DFT results

imiterite (Ag2HgS2) in P21/c; PBEsol; cell length a 4.090 Å; b-axis length 7.875 Å; cell length c 6.472 Å; calculated density 8.100 g cm⁻³; average nearest-neighbour interatomic distance 2.423 Å; angle between the a and c axes of the conventional cell 109.1 deg [expt.: a = 4.039, b = 8.005, c = 6.581 Å (diffraction, on the paper's own axes), density = 7.846 g/cm³ (imiterite, calculated from cell, X-ray)]
C12H16NiO2S8 in P-1, at 4 GPa; r2SCAN+D3(BJ); cell length a 7.149 Å; b-axis length 7.273 Å; cell length c 8.539 Å; calculated density 2.146 g cm⁻³; average nearest-neighbour interatomic distance 1.292 Å; shortest C–neighbor distance in the first coordination shell 1.086 Å
orthorhombic magnesium lutetium oxide (MgLu2O4) in Cmce; HSE06; cell length a 5.328 Å; b-axis length 11.36 Å; cell length c 5.503 Å; calculated density 8.738 g cm⁻³; average nearest-neighbour interatomic distance 2.037 Å
monoclinic Y3PS2 in C2/m, Immm-type ordering; r2SCAN; cell length a 6.823 Å; b-axis length 11.87 Å; cell length c 3.945 Å; calculated density 4.610 g cm⁻³; average nearest-neighbour interatomic distance 2.766 Å
triclinic C4H12Br6O4Ta2 in P-1; HSE06+D3; cell length a 6.641 Å; b-axis length 7.259 Å; cell length c 9.511 Å; calculated density 3.722 g cm⁻³; average nearest-neighbour interatomic distance 1.492 Å; shortest Ta–neighbor distance in the first coordination shell 1.812 Å [expt.: a = 6.51, b = 7.174, c = 9.206 Å (100 K, X-ray diffraction, on the paper's own axes)]
WMo15 in Pm-3m; r2SCAN; cell length a 6.302 Å; calculated density 10.77 g cm⁻³; average nearest-neighbour interatomic distance 2.728 Å
orthorhombic PTeF3 in Pmn21, at p = 8 GPa; HSE06+D3; cell length a 6.343 Å; b-axis length 5.917 Å; cell length c 4.291 Å; calculated density 4.445 g cm⁻³; average nearest-neighbour interatomic distance 1.677 Å; avg. 1NN shell distance (Te site) 2.215 Å
Ti3Mo5 in P4/mmm, +2.4% biaxial strain in the (110) plane; r2SCAN; cell length a 3.139 Å; cell length c 13.01 Å; calculated density 8.088 g cm⁻³; average nearest-neighbour interatomic distance 2.662 Å; shortest Ti–neighbor distance in the first coordination shell 2.693 Å; longest center-to-vertex distance in the Ti coordination polyhedron 3.210 Å
hexagonal calcium iron nickel arsenide (CaFe6Ni3As5) in P63/mmc; PBE; cell length a 6.960 Å; cell length c 10.63 Å
VTiSi4 in F222, +1.5% biaxial strain in the (001) plane; r2SCAN; cell length a 4.732 Å; b-axis length 8.206 Å; cell length c 8.376 Å; calculated density 4.312 g cm⁻³; average nearest-neighbour interatomic distance 2.489 Å; shortest V–neighbor distance in the first coordination shell 2.515 Å
monoclinic YLuCl2Br4 in C2, -0.75% (001) biaxial strain; HSE06+D3; cell length a 7.043 Å; b-axis length 11.87 Å; cell length c 6.983 Å; calculated density 3.934 g cm⁻³; average nearest-neighbour interatomic distance 2.681 Å; shortest Y–neighbor distance in the first coordination shell 2.637 Å
HfZrTiNi4As3P in Pm, +2% biaxial strain in the (001) plane; r2SCAN; cell length a 6.392 Å; b-axis length 3.783 Å; cell length c 7.028 Å; calculated density 7.898 g cm⁻³; average nearest-neighbour interatomic distance 2.421 Å; shortest As–neighbor distance in the first coordination shell 2.365 Å
Sr2W3O8 in C2/m, -1.2% biaxial strain in the (010) plane; r2SCAN; cell length a 12.18 Å; b-axis length 5.915 Å; cell length c 4.896 Å; calculated density 8.299 g cm⁻³; average nearest-neighbour interatomic distance 2.080 Å; shortest W–neighbor distance in the first coordination shell 2.013 Å
monoclinic Ga-Bi compound GaBi in P2/m; PBEsol; cell length a 3.294 Å; b-axis length 4.582 Å; cell length c 3.337 Å; calculated density 9.189 g cm⁻³; average nearest-neighbour interatomic distance 3.274 Å; angle between the a and c axes of the conventional cell 90.25 deg
orthorhombic chromium iron hydride (CrFeH) in Pmma, +1.5% (100) biaxial strain; r2SCAN; cell length a 4.058 Å; b-axis length 2.619 Å; cell length c 4.430 Å; calculated density 7.678 g cm⁻³; average nearest-neighbour interatomic distance 1.819 Å; shortest Cr–neighbor distance in the first coordination shell 1.872 Å
orthorhombic Nb-W-Ru-Rh compound NbWRu2Rh2 in Imm2; r2SCAN; cell length a 4.980 Å; b-axis length 5.047 Å; cell length c 7.192 Å; calculated density 12.58 g cm⁻³; average nearest-neighbour interatomic distance 2.647 Å
Ti3Fe4Ga in P4/mmm, +4.5% biaxial strain in the (001) plane; r2SCAN; cell length a 3.062 Å; cell length c 11.29 Å; calculated density 6.849 g cm⁻³; average nearest-neighbour interatomic distance 2.573 Å; shortest Ga–neighbor distance in the first coordination shell 2.556 Å; longest center-to-vertex distance in the Ga coordination polyhedron 3.062 Å
trigonal ZrSn3S7Te in P3m1, ε_[1-100] = -0.8%, uniaxial; r2SCAN+rVV10; cell length a 3.692 Å; cell length c 24.36 Å; calculated density 4.591 g cm⁻³; average nearest-neighbour interatomic distance 2.599 Å; shortest Sn–neighbor distance in the first coordination shell 2.572 Å; longest center-to-vertex distance in the Sn coordination polyhedron 2.595 Å
BaSrZr2O6 in R3m; PBEsol; cell length a 5.873 Å; cell length c 14.45 Å; calculated density 5.810 g cm⁻³; average nearest-neighbour interatomic distance 2.202 Å; shortest Sr–neighbor distance in the first coordination shell 2.702 Å; longest center-to-vertex distance in the Sr coordination polyhedron 2.702 Å
HfZr5C6 in C2/m, +1.5% biaxial strain in the (100) plane; r2SCAN; cell length a 17.18 Å; b-axis length 3.374 Å; cell length c 5.842 Å; calculated density 7.372 g cm⁻³; average nearest-neighbour interatomic distance 2.360 Å; shortest C–neighbor distance in the first coordination shell 2.351 Å
monoclinic gallium aluminum antimonide (Ga4AlSb5) in Cm, -1.6% (11-20) biaxial strain; r2SCAN; cell length a 7.410 Å; b-axis length 4.389 Å; cell length c 17.61 Å; calculated density 5.359 g cm⁻³; average nearest-neighbour interatomic distance 2.629 Å; shortest Ga–neighbor distance in the first coordination shell 2.624 Å
TiNbNi2Zn2 in P-3m1; r2SCAN; cell length a 4.254 Å; cell length c 5.131 Å; calculated density 8.032 g cm⁻³; average nearest-neighbour interatomic distance 2.493 Å; shortest Zn–neighbor distance in the first coordination shell 2.457 Å; longest center-to-vertex distance in the Zn coordination polyhedron 2.792 Å
hexagonal Cu2NCl in P-6m2; rev-vdW-DF2; cell length a 3.447 Å; cell length c 18.47 Å; calculated density 4.627 g cm⁻³; average nearest-neighbour interatomic distance 2.030 Å
orthorhombic CClN in Pmmn; HSE06+D3; cell length a 3.986 Å; b-axis length 5.705 Å; cell length c 5.675 Å; calculated density 1.582 g cm⁻³; average nearest-neighbour interatomic distance 1.306 Å; shortest N–neighbor distance in the first coordination shell 1.157 Å [expt.: a = 3.977, b = 5.684, c = 5.74 Å (diffraction, on the paper's own axes)]
antiperovskite Ca3SnO in Pm-3m, ε_[111] = +0.75%, uniaxial; HSE06; cell length a 4.841 Å; calculated density 3.732 g cm⁻³; average nearest-neighbour interatomic distance 2.619 Å; shortest Sn–neighbor distance in the first coordination shell 3.413 Å; longest center-to-vertex distance in the Sn coordination polyhedron 3.433 Å; ⟨ε⊥⟩ -0.109 % [expt.: unstrained Ca3SnO (Pm-3m): a = 4.827 Å (single crystal, 295 K, single-crystal X-ray diffraction)]
Cs2AgAuCl5F in Fmm2; HSE06; cell length a 10.56 Å; b-axis length 11.51 Å; cell length c 10.03 Å; calculated density 4.177 g cm⁻³; average nearest-neighbour interatomic distance 2.521 Å
hexagonal V-Cr-Co compound VCrCo6 in P-6m2; PBEsol; cell length a 4.906 Å; cell length c 3.925 Å; calculated density 9.266 g cm⁻³; average nearest-neighbour interatomic distance 2.410 Å
monoclinic barium silver iridium fluoride (BaAg2IrF8) in P2/m, +3% (100) biaxial strain; r2SCAN; cell length a 4.302 Å; b-axis length 7.920 Å; cell length c 5.649 Å; calculated density 6.087 g cm⁻³; average nearest-neighbour interatomic distance 2.170 Å; shortest F–neighbor distance in the first coordination shell 1.942 Å
monoclinic Cs-Rb-Cu-Sn compound CsRb3Cu2Sn2 in Pm; PBEsol; cell length a 6.206 Å; b-axis length 6.721 Å; cell length c 7.969 Å; calculated density 4.086 g cm⁻³; average nearest-neighbour interatomic distance 3.070 Å; angle between the a and c axes of the conventional cell 112.9 deg
monoclinic titanium vanadium carbide (Ti2V2C3) in C2/m, -2.25% (001) biaxial strain; r2SCAN; cell length a 9.846 Å; b-axis length 2.956 Å; cell length c 5.176 Å; calculated density 5.299 g cm⁻³; average nearest-neighbour interatomic distance 2.023 Å; shortest C–neighbor distance in the first coordination shell 1.983 Å
orthorhombic manganese cobalt silicide (Mn5Co6Si) in Immm, +1.5% (001) biaxial strain; PBEsol; cell length a 4.012 Å; b-axis length 5.687 Å; cell length c 11.76 Å; calculated density 8.128 g cm⁻³; average nearest-neighbour interatomic distance 2.412 Å; shortest Si–neighbor distance in the first coordination shell 2.405 Å
C5H5BO4 in P21/c, -2.4% biaxial strain in the (001) plane; r2SCAN+D3(BJ); cell length a 3.521 Å; b-axis length 13.84 Å; cell length c 11.38 Å; calculated density 1.688 g cm⁻³; average nearest-neighbour interatomic distance 1.142 Å; shortest B–neighbor distance in the first coordination shell 1.353 Å [expt.: C5H5BO4 (P21/c): a = 3.66, b = 14.252, c = 11.447 Å (100 K, on the paper's own axes)]